| compound | space group | system | expt. | functional | remark | result |
|---|---|---|---|---|---|---|
| GaIn3N2Sb2 | Pm | - | - | HSE06 | - | calculated VBM–CBM gap 0.0 eV |
| ordered AlAs0.5Sb0.5 | Aem2 | - | - | r2SCAN | - | calculated VBM–CBM gap 1.3 eV |
| Fe5Zn | Cmmm | - | - | PBEsol+DMFT | - | max. long-lived d moment (PM state) 2.122 μB; largest equal-time local magnetic moment of any d shell 2.505 μB |
| InSbO4 | Cmmm | - | - | r2SCAN | - | formation energy -1.8 eV atom⁻¹ |
| C5H4O3 | P21/c | at 8 GPa | C5H4O3 (P21/c) at ambient pressure: volume = 9.97 Å³/atom (120 K, diffraction) | r2SCAN+D4 | - | volume 7 Å^3/atom |
| TiNbO4 | I-4m2 | +6.75% shear strain between [100] and [001] | - | r2SCAN | - | density of states within about 0.2 eV of the Fermi energy 0.348 states/eV per atom; spin polarisation near the Fermi level 77.02 %; largest on-site spin moment 0.527 μB; strain energy Es 2.693 meV/atom; σ_shear 1.811 GPa |
| Y2Sn3Si2 | C2/m | - | - | PET-OMat-S (machine-learned potential) | without LO-TO splitting | highest-frequency Γ mode without LO–TO splitting 348 cm-1 |
| GaAlN2 | Cm | - | - | HSE06@PBE | - | calculated minimum direct band gap 4.265 eV |